[rigid-ion Morse (force field)] natisite-type Li2TiSiO5 (remark: doubtful: it relaxed to a cell whose proportions differ from the given one's by over 8%): mean atomic volume = 10 Å³/atom
[DFT-PBE] Sn2S3Te (R-3m): mean atomic volume = 27 Å³/atom
[PET-OMAD-S (machine-learned potential)] TiPtSi2 (P21/m): mean atomic volume = 15 Å³/atom
[MACE-MPA-0 (machine-learned potential)] ZrMnAuIn (P4mm): mean atomic volume = 19 Å³/atom
[MACE-MPA-0 (machine-learned potential)] SrPbTi2O6 (Fm-3m): mean atomic volume = 12 Å³/atom
[DFT-PBEsol] K2RbCl3 (I4/mmm): mean atomic volume = 32 Å³/atom
[DFT-PBEsol] Pb4S3Se (Pmmm): mean atomic volume = 26 Å³/atom
[MACE-MPA-0 (machine-learned potential)] tetragonal perovskite NaTaO3: mean atomic volume = 12 Å³/atom [expt.: NaTaO3 (Pnma): volume 11.74 Å³/atom (diffraction)]
[DFT-PBEsol] FeCoPtNi (Pm): mean atomic volume = 12 Å³/atom
[DFT-PBEsol] Ca2TiMn2O8 (C2/m): mean atomic volume = 12 Å³/atom
[DFT-PBE] NaO3 (I4/mcm): mean atomic volume = 13 Å³/atom [expt.: NaO3 (Imm2): volume 13.33 Å³/atom (diffraction)]
[DFT-PBEsol] antifluorite Mg2Sn: mean atomic volume = 26 Å³/atom [expt.: volume 25.80 Å³/atom (diffraction)]
[PET-OMat-S (machine-learned potential)] Tl2NiSnTe4 (I-42m) (remark: doubtful: it relaxed to a cell whose proportions differ from the given one's by over 8%): mean atomic volume = 32 Å³/atom
[DFT-PBE] CsCl-type ZrOs: mean atomic volume = 18 Å³/atom [expt.: volume 17.37 Å³/atom (diffraction)]
[DFT (r2SCAN)] YNbV5Sn6 (Cmm2): mean atomic volume = 19 Å³/atom
[DFT-PBEsol] wurtzite SiGe (P63mc): mean atomic volume = 21 Å³/atom
[PBE+D3(BJ)] WSeTe (R3m): mean atomic volume = 22 Å³/atom
[PBE+U] Hf2SnSiO8 (I-4m2): mean atomic volume = 12 Å³/atom
[PET-OMat-S (machine-learned potential)] TiNiSi2 (Pmmn): mean atomic volume = 14 Å³/atom
[DFT-PBEsol] Ca2SeS (P4/mmm): mean atomic volume = 24 Å³/atom
[DFT-PBE] TaNbN2 (P-6): mean atomic volume = 12 Å³/atom
[MEAM (force field)] Mn4Fe8CoNi3 (I4mm): mean atomic volume = 12 Å³/atom
[DFT-PBE] Ba2ZrTiO6 (Fm-3m): mean atomic volume = 14 Å³/atom
[GFN1-xTB (tight binding)] In2AlGaP3As (Cm): mean atomic volume = 24 Å³/atom
[DFT (r2SCAN)] rock-salt NbC (Fm-3m): mean atomic volume = 11 Å³/atom [expt.: volume 11.16 Å³/atom (diffraction)]
[DFT-PBEsol] InAl4GaN6 (Cm): mean atomic volume = 11 Å³/atom
[DFT-PBE] Sr3CdFe2O6 (C2/m): mean atomic volume = 15 Å³/atom
[DFT (r2SCAN)] W2HfSnS8 (C2/m): mean atomic volume = 22 Å³/atom
[DFT-PBE] fergusonite YNbO4: mean atomic volume = 13 Å³/atom [expt.: volume 12.22 Å³/atom (diffraction)]
[DFT-PBEsol] WMo2 (P-3m1): mean atomic volume = 15 Å³/atom
[MACE-MPA-0 (machine-learned potential)] Tl9Sb2AsS9 (P3m1): mean atomic volume = 30 Å³/atom
[DFT-PBE] Ga5P2N2As (Cm): mean atomic volume = 17 Å³/atom